Calculated properties

α-magnesium bismuthide [P-3m1] | r2SCAN+D4 | incompressibility 42 GPa; vs measured: bulk modulus = 37 GPa (trigonal CaAl2Si2-type, 300 K, equation of state fit to powder XRD)
monoclinic B2BaCuO5 [C2] | r2SCAN+rVV10 | a-axis lattice constant 6.475 angstrom | unit-cell parameter b 9.129 angstrom | unit-cell parameter c 3.941 angstrom | β angle 96.16 deg; vs measured: a = 6.485, b = 9.165, c = 3.971 Å (on the paper's own axes)
delta-molybdenum mononitride [P63mc] | rev-vdW-DF2 | a-axis lattice constant 5.722 angstrom | unit-cell parameter c 5.652 angstrom; vs measured: a = 5.725, c = 5.608 Å (hexagonal, N superlattice)
cubic perovskite potassium manganese fluoride | vdW-DF3-opt2 | cell volume per atom 14.6 Å³/atom; vs measured: volume = 14.65 Å³/atom (293 K, diffraction)
KSb5S8 [Pc] | RPBE (remark: it relaxed far from the starting structure) | calculated lowest direct bandgap 2.03 eV; vs measured: optical gap = 1.82 eV (crystalline)
lacunar spinel AlS8V4 [F-43m] | vdW-DF3-opt2 | a-axis lattice constant 9.574 angstrom; vs measured: a = 9.656 Å (X-ray powder diffraction)
hcp cadmium [P63/mmc] | HSEsol | isotropic shear modulus 31.0 GPa | isotropic Young's modulus 79.2 GPa | orientation-averaged Poisson's ratio 0.277 | stiffness matrix element C11 133 GPa | stiffness matrix element C12 43.2 GPa | stiffness matrix element C13 42.2 GPa; vs measured: shear modulus = 24 GPa (polycrystal, cast block, average over directions, torsion), Young's modulus = 49.9 GPa (isotropic), Poisson's ratio = 0.309 (single crystal, Hill average of measured single-crystal constants), C11 = 115.2 GPa (hcp, single crystal, 300 K, adiabatic), C12 = 39.5 GPa (single crystal, 300 K), C13 = 40.6 GPa (single crystal, 298 K)
arcanite (potassium sulfate) | HSE06 (remark: without LO-TO splitting) | maximum zone-center phonon frequency (no LO-TO splitting) 1193 cm⁻¹; vs measured: highest zone-centre phonon = 1146 cm⁻¹ (powder, Raman)
fluorite uranium dioxide | r2SCAN+U | formation energy per atom -3.68 eV/atom; vs measured: formation enthalpy = -1085 kJ/mol (cubic, 298 K)
monoclinic dibismuth trimolybdenum dodecaoxide [P21/c] | HSE06 | calculated lowest direct bandgap 4.02 eV; vs measured: band gap = 2.88 eV
monoclinic WO2 [P21/c] | r2SCAN+U | a-axis lattice constant 5.622 angstrom | unit-cell parameter b 4.896 angstrom | unit-cell parameter c 5.686 angstrom | β angle 118.90 deg; vs measured: a = 4.86, c = 2.77 Å (distorted rutile, rutile-type subcell of distorted structure, on the paper's own axes)
cubic BLi2Pt3 [P4332] | AM05 | formation energy per atom -0.53 eV/atom